| formula | space group | system | functional | remark | result | expt. |
|---|---|---|---|---|---|---|
| double perovskite LiBa2ReO6 | Fm-3m | - | MACE-MPA-0 (machine-learned potential) | - | GH 36.88 GPa; polycrystalline Young's modulus (Hill) 95.73 GPa; elastic constant C11 107.1 GPa; elastic constant C12 64.89 GPa; elastic constant C44 53.56 GPa; Poisson's ratio (Voigt–Reuss–Hill average) 0.298 | - |
| HfSeO | - | 2D form, in-plane strain: +1%, biaxial | r2SCAN meta-GGA | doubtful | IP 3.88 eV | - |
| zinc-blende ZnSe | F-43m | +1% biaxial strain in the (111) plane | Stillinger-Weber (force field) | - | volume per atom 23.0 Å^3/atom | unstrained ZnSe (F-43m): volume = 22.76 Å³/atom (diffraction) |
| TiPO4 | Cmcm | (010)-plane biaxial strain: -1% | DFT (PBEsol) | doubtful | electronic DOS in a window of about ±0.4 eV centered on the Fermi energy 0.261 states/eV per atom | - |